Computed values

At the r2SCAN level, Rb2Zn(CO3)2 in R-3m shows a V/N of 13.1 A^3/atom. At the r2SCAN level, ZrWIr₄ in P4/mmm, no. 123 shows a V/N of 15.3 A^3/atom. At the PBE force theorem, mean field level, MnFeCo3 in R3m (transition: Curie) shows a Curie point from molecular-field theory with force-theorem exchange constants of 1828 K. According to r2SCAN+rVV10, LuAsO₃ in Pnma, no. 62 has an E_form of -2.61 eV per atom. At the r2SCAN level, ScCoSn in I4/mmm (remark: the magnetic order is undecided) shows a magnetic moment of 0.00 μB/atom. According to PBE, Sr₄Fe₃ZrO₁₂ in Im3̄, no. 204 has an E_form of -2.28 eV per atom. According to r2SCAN, lithium vanadyl silicate in P4/nmm, no. 129 has a highest magnetic moment on any atom of 0.70 Bohr magnetons, a volume magnetization μ0M of 0.13 T and an E(lowest non-FM order) − E(FM) of 0.0 meV per magnetic atom. As measured, it has an ordered moment of 0.55 μB (powder, for V, 1.5 K, polarised neutron diffraction). According to r2SCAN+U, Fe₂OF₃ in P2₁, no. 4 has a highest magnetic moment on any atom of 3.81 Bohr magnetons, a volume magnetization μ0M of 0.00 T and an E(lowest non-FM order) − E(FM) of -124 meV per magnetic atom. According to the Bethe-Salpeter equation (on r2SCAN's bands), scheelite-type hafnium germanate has a BSE-calculated electron–hole binding energy of the lowest-lying spin-singlet exciton of 0.631 eV, a first bright exciton energy above S1 of 0.000 meV, a total oscillator strength density of the lowest-lying bright exciton of 1.47 per nm³, a first bright exciton's oscillator strength in its most strongly absorbed polarisation of 2.2 per nm³ and a ΔEST of 86.3 meV. At the HSE06 level, hafnium molybdate in P3̄m1, no. 164 shows a theoretical minimum direct band gap of 4.87 eV. At the r2SCAN linear response level, CoIr₂S₄ in Fd3̄m, no. 227 shows a magnon bandwidth from linear-response theory of 45 meV, a linear-response Curie–Weiss temperature ΘCW of -211 K and a magnon velocity from linear response of 22.7 km s⁻¹. According to HSE06, chalcopyrite zinc germanium diarsenide has a theoretical minimum direct band gap of 1.04 eV. Experimentally, it has a band gap of 1.15 eV.